- Ti2ScAs (Cmcm, no. 63): MACE-MPA-0 (machine-learned potential) (remark: without LO-TO splitting) highest-frequency Γ mode without LO–TO splitting 210 1/cm
- scandia (R-3c, no. 167): PBEsol (remark: without LO-TO splitting) highest-frequency Γ mode without LO–TO splitting 638 1/cm [expt.: Sc2O3 (Ia-3): highest zone-centre phonon 669 cm⁻¹ (powder, Raman)]
- Al2ScN3 (Amm2, no. 38): PBEsol (remark: without LO-TO splitting) highest-frequency Γ mode without LO–TO splitting 827 1/cm
- Ru6AgRh (P2/m, no. 10): r2SCAN (remark: without LO-TO splitting) highest-frequency Γ mode without LO–TO splitting 258 1/cm